## Ag1 Ca1 P1 (P-62m)
DFT-LDA results
highest zone-centre vibration of the computed cell: 285.3 cm⁻¹

## As1 B1 In1 P1(11-20) surface (P3m1), 3.7-Å-thick slab
revPBE results
electron affinity: 4.00 eV

## α-HgI2 (P42/nmc), nanosheet, 1 layer thick
MACE-MPA-0+D3(BJ) (machine-learned potential) results
cleavage energy: 0.21 J/m²

## Al3 Ga1 O6 (R3), H_i^0 center, 40-atom supercell, referenced to the pure elements
revPBE results
remark: doubtful: it includes the strain energy of another functional's geometry
formation energy: 3.97 eV

## InGaS2 (R3m), sheet, 3 layers
HSE06@PBE results
computed band gap: 1.93 eV

## Pt2 S1 Se3 (P3m1), Te_Se center (site 1 of 3), 1-in-12 replacement
MACE-MPA-0 (machine-learned potential) results
remark: doubtful: it includes the strain energy of another functional's geometry
substitution energy: 0.07 eV

## Ge5Si (Imm2), (010) surface, 6.0 Å film, hydrogen-capped
GGA-PBEsol results
electron affinity: 3.39 eV

## Ge2 Si3 Sn1 (P3m1)
GGA-PBE results
density of states within about 0.4 eV of the Fermi level: 0.097 states/eV per atom

## ZrNCl, Se substituting for Cl in a sheet, 1 in 8
GGA-PBE results
remark: doubtful: the moment doesn't fit the electron count, so bands are partly filled on this k-mesh
net spin moment of the cell: 0.778 μB
largest spin moment on one atom: 0.419 μB

## C3 Ge1 Si3 Sn1(11-20) surface (P3m1), 8.5-Å-thick slab
GGA-PBE results
electron affinity: 4.24 eV

## Ge1 Si1 Sn1 (P3m1), Vac_Ge^0 center (next to 1 Ge and 3 Sn), 24 atoms/cell
MS2 results
density of states within about 0.4 eV of the Fermi level: 0.211 states/eV per atom

## C3 Hf2 Zr1 (P-3m1), Vac_Zr^0 center, 24-atom supercell, referenced to the pure elements
GGA-PBE results
remark: doubtful: it includes the strain energy of another functional's geometry
formation energy: 9.16 eV

## MnP-type PdGe(010) surface (Pnma), 3.6-Å-thick slab
r²SCAN results
density of states within about 0.4 eV of the Fermi level: 0.476 states/eV per atom

## Pt1 S2, Vac_Pt^0 center in a sheet, 36 atoms/cell
GGA-PBE results
ionization energy: 5.89 eV

## Bi2 Te3, nanosheet
GGA-PBE results
ionization energy: 5.44 eV

## Ca1 Si2, (11-20) thin film, roughly 8 Å in thickness, outermost Ca sites occupied by Sr
GGA-PBE results
work function: 3.29 eV

## Li2GaInO4 (C2221)
SevenNet-l3i5 (machine-learned potential) results
formation energy: -1.85 eV per atom

## Bi2O2Se (I4/mmm), (100) surface, 7.9 Å film
PET-MAD-S 1.6 (machine-learned potential) results
surface energy: 0.54 J/m²

## Ge1 Sn1(001) surface (Pmma), slab thickness 6.2 Å, H-passivated
GGA-PBEsol results
surface energy relative to the bulk and H2 molecules: 0.769 J/m²

## thortveitite-type Mg2As2O7(110) surface, 10.3-Å-thick slab
HSE results
remark: doubtful: the cells may differ in a second way, such as a distortion that only some of them made, so their differences needn't come from the stated change
computed smallest direct gap: 5.008 eV

## Al3 As1 Ga3 Sb5 (P1), As_Ga^0 center (next to 1 As and 3 Sb), 24-atom supercell, referenced to the pure elements
PET-OMat-S (machine-learned potential) results
formation energy: 1.26 eV

## Fe4 Ni3 (C2/m)
GGA-PBE results
shortest distance between two atoms: 2.426 Å

## Al1 N2 Ti6 Tl1 (Fm-3m)
GGA-PBEsol results
remark: doubtful: it includes the strain energy of another functional's geometry
energy of mixing from Ti3TlN and Ti3AlN in the Pm-3m structure: 10.37 meV/atom

## GeSi4C (Cm), N substituting for C, 1 in 6
PET-MAD-S 1.6 (machine-learned potential) results
substitution energy: -0.36 eV

## demicheleite-(I) (BiSI) (Pnma)
DFT-LDA results
formation energy: -0.61 eV per atom
observed: formation enthalpy = -116.3 kJ/mol, or -0.4018 eV/atom (powder, 298 K, decomposition pressure measurements)

## Ba2 O6 Pb1 Zr1 (Fm-3m), Rb_Ba center, 1-in-8 replacement
GGA-PBEsol results
computed widest gap near the Fermi level: 2.299 eV
computed gap between filled and empty levels: 0.000 eV

## Pb3Sn2S2Te3 (C2)
DFT-LDA results
volume: 28.5 Å³ per atom

## Al1 Ga3 N4, nanosheet
r²SCAN results
electron affinity: 2.53 eV

## Al2 As3 B1(11-20) surface (P3m1), 3.8-Å-thick slab
GGA-PBE results
electron affinity: 3.89 eV

## Pt1 S2 Se2 Zr1 (Pm)
r²SCAN+rVV10 results
remark: doubtful: it includes the strain energy of another functional's geometry
formation energy: -1.01 eV per atom

## Co1 Mo1 Si1, (110) thin film, ~8 Å thick, indexed on the ordered crystal's axes
GGA-PBE results
lattice constant a: 3.922 Å
lattice constant b: 5.546 Å
mean distance to the nearest neighbour: 2.322 Å
height between the outermost atoms: 6.095 Å

## N1 Zr1(10-10) surface (P63/mmc), 8.3-Å-thick slab
r²SCAN results
work function: 3.59 eV
observed: N1 Zr1 (Fm-3m): work function = 3.9 eV